ZrGe2 (Cmcm): calculated and measured properties

Resistivity at 300 K. Calculations give 27.6 μΩ cm with GGA-PBEsol, 26.76 μΩ cm with phonons alone in r2SCAN, at 300 K and 27 μΩ cm with r²SCAN. Experiment gives 126 μΩ cm (polycrystal, hot-pressed) and 410 μΩ cm (298 K).

Volume. Calculations give 18.26 Å³/atom with r²SCAN, 18.05 Å³/atom with HSE, 17.55 Å³/atom with SOGGA, 18.22 Å³/atom with MACE-MPA-0 (machine-learned potential), 18.08 Å³/atom with r2SCAN+rVV10, 18.53 Å³/atom with PET-OMat-S (machine-learned potential), 17.74 Å³/atom with GGA-PBEsol, 18.47 Å³/atom with GGA-PBE, 17.59 Å³/atom with DFT-LDA, 18.33 Å³/atom with PET-MAD-S 1.6 (machine-learned potential) and 18.61 Å³/atom with BEEF-vdW. Measurements give 17.78 Å³/atom (diffraction).

Superconducting temperature. Calculations give 0 K with anisotropic Eliashberg theory in PBEsol, 0 K with isotropic Eliashberg theory in PBEsol, 0 K with isotropic Eliashberg theory in r2SCAN, 0 K with anisotropic Eliashberg theory in r2SCAN and 0 K with r²SCAN. In the lab it is 0.3 K (oC12 (ZrSi2)).

Band gap. Calculations give 0.00 eV with LAK, 0.00 eV with LDA (VWN), 0.00 eV with DFT-LDA, 0.00 eV with MS2, 0.00 eV with BEEF-vdW, 0.00 eV with r²SCAN, 0.00 eV with SOGGA, 0.00 eV with rSCAN, 0.00 eV with vdW-DF3-opt2, 0.00 eV with GGA-PBEsol, 0.00 eV with GGA-PBE, 0.00 eV with HSE and 0.00 eV with r2SCAN+rVV10. Measurements give 0 eV (oC12 (ZrSi2), a metal, no gap).